formula; symmetry; case; experiment; theory; remark; result
delafossite ScCuO₂; R-3m, #166; biaxially strained by +2% in the (10-10) plane; -; PBEsol; -; "lowest optical phonon frequency at Γ (imaginary shown as negative) 134.5 cm⁻¹; phonon thermal conductivity perpendicular to the c-axis at room temperature 15.43 W m⁻¹ K⁻¹"
CsCl-type TiTc; -; -; volume = 15.04 Å³/atom (diffraction); PBEsol; -; average volume per atom 14 Å³/atom
LiI; Cmcm, #63; -; LiI (Fm-3m): band gap = 6.0 eV; HSE06@PBE; -; theoretical minimum direct energy gap 5.107 eV
K₂PdC₂; P-3m1, #164; +1.5% axial strain in the [0001] direction; -; PBEsol; -; ⟨ε⊥⟩ -0.294 %
wurtzite ZnS; P63mc; +3% biaxial strain in the (0001) plane, other dimensions held; -; PBEsol; -; "average nearest-neighbour interatomic distance 2.354 Å; shortest S–X distance (X in the first shell) 2.354 Å; longest center-to-vertex distance in the S coordination polyhedron 2.370 Å"
Pt₂Ga₃; P-3m1, #164; -; -; PBEsol; without LO-TO splitting; ω_max(Γ) 223 cm⁻¹
cubic Rb₂S; -; at 6 GPa; -; PBEsol; -; K0 41 GPa
HfTi₂C₂N; P-3m1, #164; -; -; PET-OMat-S (machine-learned potential); -; K0 246 GPa
CaCN2; R-3m; -; -; LDA; -; "shear modulus (VRH average) 16.59 GPa; Hill-averaged Young's modulus 46.70 GPa; single-crystal elastic constant C11 112.4 GPa; single-crystal elastic constant C12 44.88 GPa; single-crystal elastic constant C13 65.87 GPa"
NaNCO; R3m, #160; biaxially strained by -1% in the (0001) plane; -; PBE; -; theoretical minimum direct energy gap 4.761 eV
CaCd₂P₂; P-3m1, #164; -; -; LDA; -; CBM effective mass 0.12 mₑ
α-Ti; P6₃/mmc, #194; biaxially strained by +1.6% in the (0001) plane; -; WC; -; lowest optical phonon frequency at Γ (imaginary shown as negative) 129.0 cm⁻¹